Simulation summary

According to OFR2, InAl2NAs2 (P3m1) has a density of states N(E) averaged over approximately E_F ± 0.4 eV of 0.114 states/eV per atom.

As measured, unstrained SrRuO3 (orthorhombic perovskite, Pnma) has a saturation moment per atom of 0.28 μB. At the PBEsol level, SrRuO3 (I4/mcm, #140) (+2.4% equibiaxial strain in (100)) shows a total magnetic moment per atom of 0.35 Bohr magnetons per atom.

At the LDA level, MgGeAs2 (I-42d, #122) (-1.2% equibiaxial strain in (100)) shows a m_h* (harmonic average over directions) of 0.125 m₀.

At the PET-OMat-S (machine-learned potential) level, Cu2CdTiTe4 (I-42m, #121) (remark: without LO-TO splitting) shows an ω_max(Γ) of 275 1/cm.

According to LDA, CrFe2Ni9 (P4/mmm, #123) has a C13 of 201.1 GPa, a C33 of 355.3 GPa, a C44 of 162.0 GPa, a highest spin magnetic moment among all atomic sites of 2.830 μB, a magnetocrystalline anisotropy energy (positive for an easy axis) of 0.028 meV per atom and a MAE per unit volume (positive for easy-axis anisotropy) of 0.444 MJ/m³.

Measurements on MgGeO3 (C2/c) find a volume of 10.88 Å³/atom (293 K, diffraction). According to PBEsol, orthopyroxene MgGeO3 has a V/N of 11.3 A^3/atom.

According to SevenNet-l3i5 (machine-learned potential), SrMnSn3 (Pm-3m, #221) (fixed SrMnGa3 cell) has a bulk modulus B_0 of 104 GPa.

According to r²SCAN, Cu5AuAg2In6Sn2 (Fmm2, #42) (remark: doubtful) has a density of states N(E) averaged over approximately E_F ± 0.4 eV of 0.291 states/eV per atom.

At the PET-MAD-S 1.6 (machine-learned potential) level, Hf3ZrSb2As2 (P-6m2) shows a V/N of 21.8 A^3/atom.

According to LDA, CoZn8 (P-62m, #189) has a total magnetic moment per atom of 0.04 Bohr magnetons per atom.

According to r²SCAN, Mg2Ge2P3As (C2, #5) has a m_h* (harmonic average over directions) of 0.284 m₀, a Voigt–Reuss–Hill shear modulus of 33.62 GPa, a Young's modulus E in the Hill approximation of 86.63 GPa, a Voigt-Reuss-Hill Poisson ratio ν_VRH of 0.288 and an aggregate compressional wave velocity V_P of 5.842 km/s.

According to HSE06, Cu2HgSnSSe3 (Cm, #8) (uniaxial [001] strain of -0.5%) has a calculated bandgap energy of 0.46 eV.

At the mTASK level, α-Mg2C3 (P = 12 GPa) shows a m_h* (harmonic average over directions) of 1.135 m₀ and a median optical transition energy of 6.148 eV.

According to r²SCAN-L, Ti3Co7 (C2/m, #12) (P = 5 GPa) has a calculated bandgap energy of 0.00 eV.

At the rVV10 level, HfTiS2Se2 (Cm) shows a crystal density of 5.466 g/cm3, a mean nearest-neighbor separation of 2.526 Å, a lattice parameter along the a axis of 13.49 Å, a b lattice parameter of 3.629 Å, a c-axis lattice parameter of 6.279 Å and a lattice angle β of the conventional cell of 117.6 °.

According to PBEsol+DMFT, Fe2Co5Ni (I4/mmm, #139) has a largest long-lived d-shell local moment in the paramagnetic state of 1.908 μB and a maximum equal-time d-shell moment of 2.417 μB.